When tetragonal Al1 Cr2 V3 (P4/mmm, No. 123) is calculated with DFT-HSE06, the V/N is 12.7 Å3/atom.

We ran DFT-PBEsol on Ir3Co4 (Immm) (at 3 GPa) and found that its a-axis length is 2.599 Å, its lattice constant b is 3.531 Å, its unit-cell edge length c is 17.96 Å, its D_calc is 16.37 g/cc, its mean nearest-neighbour (NN) spacing is 2.520 Å and its shortest Co–neighbor distance in the first coordination shell is 2.500 Å.

We ran DFT-r2SCAN on orthorhombic O6 Te1 W1 (Cmmm, No. 65) (+1.6% equibiaxial strain in (100)) (remark: doubtful) and found that its direction-averaged hole mass m_h (harmonic mean) is 1.676 m0 and its E_strained − E_unstrained is 10.57 meV/atom.

We ran DFT-r2SCAN on trigonal Ac1 Ag1 O6 S1 (P312, No. 149) and found that its E_f is -1.46 eV per atom.

We ran DFT-PBEsol on cubic niobium trialuminide (Pm-3m, No. 221) and found that its V/N is 15.6 Å3/atom.

When monoclinic Ge2 Sb2 Se5 (Cm, No. 8) (uniaxial [100] strain of +1.5%, laterally clamped) is calculated with DFT-r2SCAN (remark: doubtful: the cells may differ in a second way, such as a distortion that only some of them made, so their differences needn't come from the stated change), the E_strained − E_unstrained is 1.564 meV/atom and the uniaxial stress (tension positive) is 0.064 GPa.

We ran HISS on tetragonal cesium tetrabromomanganate(II) (I4/mmm, No. 139) (at the lattice parameters of Cs2MnCl4) and found that its net magnetic moment μ is 0.71 Bohr magnetons per atom.

We ran HSE06+D3 on CO2 (P42/mnm) (at 0.5 GPa) and found that its computed electronic band gap is 8.35 eV.

When monoclinic Pb5 S6 Sn1 (C2/m, No. 12) is calculated with DFT-HSE06, the computed minimum direct band gap is 0.625 eV.

When tetragonal Au1 Li4 (I4/m, No. 87) is calculated with r2SCAN+SOC, the N(E) within ~0.2 eV of E_F is 0.320 states/eV per atom.

When Ta3NbCo8Ga4 (Pm-3m) (spins alternating (111) planes) is calculated with MS-B86bl (remark: doubtful: it includes the strain energy of another functional's geometry), the ΔE vs. the FM-initialized calculation is 291.1 meV per Co atom.

We ran DFT-r2SCAN on rhombohedral vanadium sesquioxide (under 9 GPa pressure) and found that its relative volume variation is -3.549 %.

We ran DFT-PBEsol on Hf3AlC (Cmcm) and found that its E_f is -0.63 eV per atom.

We ran PET-OMat-S (machine-learned potential) on orthorhombic Ge1 Pt1 W1 (Pnma, No. 62) and found that its E_f is 0.08 eV per atom.

When Ti2AlN (P63/mmc) (-1.6% uniaxial strain along [0001]) is calculated with DFT (LDA), the N(E) within ~0.2 eV of E_F is 0.457 states/eV per atom.

We ran MACE-MPA-0+D3(BJ) (machine-learned potential) on cubic Ir1 Sb1 Te1 (P2_13, No. 198) (+2% equibiaxial strain in (111)) and found that its V/N is 22.4 Å3/atom.

When monoclinic Pd1 Pt3 Si4 (Cm, No. 8) is calculated with DFT-r2SCAN, the D_calc is 11.13 g/cc, the mean nearest-neighbour (NN) spacing is 2.421 Å, the a-axis length is 11.20 Å, the lattice constant b is 7.162 Å, the unit-cell edge length c is 8.193 Å and the conventional-cell β is 133.1 °.

We ran DFT-r2SCAN on tetragonal Ag1 Co2 Ti2 (P4/mbm, No. 127) and found that its D_calc is 7.760 g/cc, its mean nearest-neighbour (NN) spacing is 2.525 Å, its a-axis length is 6.942 Å, its unit-cell edge length c is 2.854 Å and its ⟨d⟩ from the Ti site to its 6 NNs is 2.489 Å.

We ran DFT-r2SCAN on rhombohedral In1 N2 Sc1 (R-3m, No. 166) (at the lattice parameters of YScN2) (remark: without LO-TO splitting) and found that its highest Γ-point phonon frequency is 540 1/cm.

We ran DFT-r2SCAN on Li2TlCl5 (I4mm) and found that its onset energy of strong light absorption (abs. coeff. 10/μm) is 3.328 eV, its reflectivity R(λ = 589 nm) is 6.683 %, its index of refraction at 589 nm is 1.697, its imaginary part of the refractive index at 589 nm is 0.000, its index of refraction at 193 nm is 1.496 and its imaginary part of the refractive index at 193 nm is 0.009.

When triclinic C6H8N3O5Re (P-1, No. 2) (under 4 GPa pressure) is calculated with HSE06+D3(BJ), the V/N is 8.6 Å3/atom. In experiments on C6H8N3O5Re (P-1) at ambient pressure, the volume is 10.56 Å³/atom (292 K, diffraction).

When orthorhombic Ag1 Co1 Cu1 Ni1 (Pmm2, No. 25) is calculated with DFT-r2SCAN, the Poisson's ratio (Hill) is 0.352, the polycrystalline longitudinal sound velocity is 4.841 km s⁻¹, the transverse acoustic velocity v_T in polycrystalline form is 2.313 km s⁻¹ and the Θ_D (elastic) is 332.1 K.

When Ba2SnTiO6 (Fm-3m) is calculated with GLLB-SC, the computed minimum direct band gap is 5.270 eV.

When rhombohedral Cu3 Ir1 Y2 (R-3m, No. 166) (at the lattice parameters of Y2IrNi3) is calculated with DFT-r2SCAN, the computed electronic band gap is 0.00 eV.